Crystal & Space group & System & measured & Theory & Remark & Volume per atom [Å3/atom] \\
\hline
Cs2AgCoF6 & Fm-3m & - & - & PET-OMat-S (machine-learned potential) & - & 17.6 \\
Ru₃Ir & Pmm2 & - & - & GGA-PBEsol & - & 13.5 \\
FeVO₄ & Cmmm & - & FeVO4 (Cmcm): volume = 11.86 Å³/atom (diffraction) & PET-OMat-S (machine-learned potential) & - & 10.5 \\
Sr₂TiSnO₆ & Fm3̄m & -0.5% biaxial strain in the (110) plane & - & rigid-ion Morse (force field) & - & 12.6 \\
BaSrTi2O6 & Cm & +1.5% biaxial strain in the (001) plane & - & rigid-ion Morse (force field) & doubtful & 12.6 \\
moganite (SiO2) & C2/c & - & volume = 12.67 Å³/atom (298 K, diffraction) & GGA-PBE & - & 13.7 \\
VNbO₄ & Cmmm & +2% uniaxial strain along [010] & - & GGA-PBE & - & 11.3 \\
Ni2CoAl & P3m1 & at 2.5 GPa & - & EAM (force field) & doubtful: it relaxed to a cell whose proportions differ from the given one's by over 8% & 11.8 \\